AgCd<sub>2</sub>GaTe<sub>4</sub> (silver cadmium gallium telluride) (I-42m) was studied in GGA-PBEsol, where its volume per atom equals 32 Å^3/atom.
Ta<sub>2</sub>Ti<sub>2</sub>BiSb (tantalum titanium bismuth antimonide) (I4mm) was studied in RPA@r²SCAN, where its formation energy per atom equals 0.0 eV atom⁻¹.
MgSc4Ag2Zn (R-3m) was studied in GGA-PBEsol, where its C<sub>33</sub> equals 146.3 GPa, its C<sub>44</sub> equals 25.39 GPa, its Poisson's ratio (Hill) equals 0.321, its longitudinal sound speed in the polycrystalline material equals 4.839 km s⁻¹, its aggregate shear-wave velocity V<sub>S</sub> equals 2.483 km s⁻¹ and its Debye temperature (elastic) equals 306.6 K.
Within HSE, Y<sub>3</sub>ScGa<sub>4</sub>O<sub>12</sub> (yttrium scandium gallium oxide) (Pm) is found to have a calculated smallest valence-to-conduction band gap at the same k-point of 5.849 eV, a Voigt–Reuss–Hill shear modulus of 91.82 GPa, a modulus of elasticity (Hill average) of 239.2 GPa, a Poisson's ratio (Hill) of 0.302, a longitudinal sound speed in the polycrystalline material of 7.310 km s⁻¹ and an aggregate shear-wave velocity V<sub>S</sub> of 3.891 km s⁻¹.
Gd<sub>2</sub>MoO<sub>6</sub> (gadolinium molybdenum oxide) (I-42m) was studied in PBEsol+SOC, where its net magnetization equals 1.5 μ_B/atom.
Zn<sub>3</sub>STe<sub>2</sub> (P1) was studied in WC (remark: doubtful), where its directionally averaged hole effective mass (harmonic mean) equals 0.428 mₑ.
SrO (Pm-3m) was studied in LDA, where its calculated band gap E<sub>g</sub> equals 2.7 eV. As measured, SrO (rocksalt, Fm-3m) has a band gap of 6.1 eV (powder, O K-edge XES and XAS).
Mn<sub>2</sub>Al intermetallic (I4/mmm) was studied in WC, where its electronic density of states near the Fermi level (within about 0.2 eV) equals 0.943 states/eV per atom and its mean Fermi velocity ⟨v<sub>F</sub>⟩ equals 2.128 10⁵ m/s.
Within WC, BaBiN<sub>3</sub> (barium bismuth nitride) (Pm-3m) is found to have an electronic density of states near the Fermi level (within about 0.2 eV) of 1.135 states/eV per atom.
Within GGA-PBEsol, ordered Cd<sub>0.4</sub>Zn<sub>0.6</sub>Se (I-4m2) is found to have a formation energy per atom of -0.6 eV atom⁻¹.
Li<sub>2</sub>ZnSn intermetallic (F-43m) was studied in sX-LDA, where its volume per atom equals 17 Å^3/atom. Measurements on Li2ZnSn (Fm-3m) find a volume of 18.38 Å³/atom (diffraction).
Within MACE-MPA-0 (machine-learned potential), Zr<sub>2</sub>Hf<sub>2</sub>S<sub>7</sub>Se (Cm) (P = 4 GPa) is found to have a volume per atom of 22 Å^3/atom.
Within BLYP, BaScCoO6 (P312) (on the lattice of BaScIrO6) is found to have a net magnetization of 0.4 μ_B/atom.
Sn<sub>3</sub>SbO<sub>4</sub>F<sub>3</sub> (R3) was studied in DSH, where its calculated smallest valence-to-conduction band gap at the same k-point equals 5.186 eV.
In2Ga2NSb3 (R-3m) was studied in r²SCAN+D3(BJ)-ATM, where its calculated band gap E<sub>g</sub> equals 0.0 eV.
Within r²SCAN, Nb<sub>2</sub>Co<sub>7</sub> intermetallic (C2/m) ((100) biaxial strain, ε<sub>∥</sub> = +1.6%, ε<sub>⊥</sub> = 0) is found to have an electronic density of states near the Fermi level (within about 0.2 eV) of 1.158 states/eV per atom, a DOS spin polarization near E<sub>F</sub> of -49.60 % and a largest single-site spin moment (m<sub>max</sub>) of 1.657 μ_B.
Within HSE12s, MgSc<sub>2</sub>Ir intermetallic (P4/mmm) (biaxially strained by -0.5% in the (110) plane) is found to have a calculated band gap E<sub>g</sub> of 0.0 eV.
PbTiP2O8 (C2/m) was studied in r²SCAN, where its avg. NN distance at the Pb site (6 neighbors) equals 2.651 Å.
Within MACE-MPA-0 (machine-learned potential), CrRu3 (Pmmn) is found to have a Voigt–Reuss–Hill shear modulus of 162.2 GPa, a modulus of elasticity (Hill average) of 412.0 GPa, a Poisson's ratio (Hill) of 0.270, a longitudinal sound speed in the polycrystalline material of 6.863 km s⁻¹, an aggregate shear-wave velocity V<sub>S</sub> of 3.854 km s⁻¹ and a Debye temperature (elastic) of 536.3 K.
Within GGA-PBEsol, Sc<sub>3</sub>P<sub>2</sub>Bi (P6<sub>3</sub>/mmc) ([0001] axis strained uniaxially by -4.5%) (remark: doubtful: the average over energy may be far from the value at the Fermi level itself, and can even change the other way) is found to have an electronic density of states near the Fermi level (within about 0.4 eV) of 0.388 states/eV per atom.
K2NiF4-type Ca2GeO4 (I4/mmm) was studied in GGA-PBEsol, where its volume per atom equals 12 Å^3/atom. Measurements on Ca2GeO4 (Pnma) find a volume of 14.46 Å³/atom (295 K, diffraction).
Na2SeS (P63mc) (-1.6% biaxial strain in the (10-10) plane) was studied in DSH, where its calculated band gap E<sub>g</sub> equals 2.5 eV.
In<sub>3</sub>AlN<sub>3</sub>As (Pm) (biaxially strained by +2.4% in the (100) plane) was studied in r²SCAN, where its volume per atom equals 17 Å^3/atom.
TiNb4 (I4/m) was studied in GGA-PBEsol, where its volume per atom equals 17 Å^3/atom.
NpCo<sub>2</sub>Ge<sub>2</sub> (neptunium cobalt germanide) (I4/mmm) was studied in PBEsol+U, where its electronic density of states near the Fermi level (within about 0.2 eV) equals 1.909 states/eV per atom, its DOS spin polarization near E<sub>F</sub> equals 71.40 % and its largest single-site spin moment (m<sub>max</sub>) equals 3.375 μ_B.
Within AM05, Ta<sub>5</sub>VRhNi intermetallic (Pmm2) is found to have an electronic density of states near the Fermi level (within about 0.2 eV) of 0.767 states/eV per atom.
TiSiC<sub>2</sub> (R3m) (R3m chemical order, 50% hetero-pairs) was studied in PET-OMAD-S (machine-learned potential), where its total energy minus that of the R3m configuration in which 25% of pairs are unlike equals 44.98 meV/atom.
Mn6S4SeTe (Cm) was studied in SevenNet-0 (machine-learned potential) (remark: not the ground state), where its volume per atom equals 25 Å^3/atom.
Within GGA-PBEsol, AgInSn intermetallic (C2/m) ([001] axis strained uniaxially by -2%) is found to have an electronic density of states near the Fermi level (within about 0.2 eV) of 0.451 states/eV per atom.
Ga<sub>4</sub>NAs<sub>3</sub> (Cm) (P = 5 GPa) was studied in rSCAN, where its electronic density of states near the Fermi level (within about 0.2 eV) equals 0.025 states/eV per atom.
Within GGA-PBEsol, Ni<sub>3</sub>Au<sub>4</sub> intermetallic (I4/mmm) ([100] axis strained uniaxially by -2.4%) is found to have a c-axis length of 25.15 Å, a ρ of 16.17 g/cm3, an avg. NN distance r<sub>NN</sub> of 2.564 Å, a shortest Au–neighbor distance in the first coordination shell of 2.634 Å, a longest center-to-vertex distance in the Au coordination polyhedron of 3.061 Å and a mean transverse normal strain of 1.165 %.
Within optB86b-vdW, CoMn2NbO6 (P1) is found to have a net magnetization of 0.2 μ_B/atom.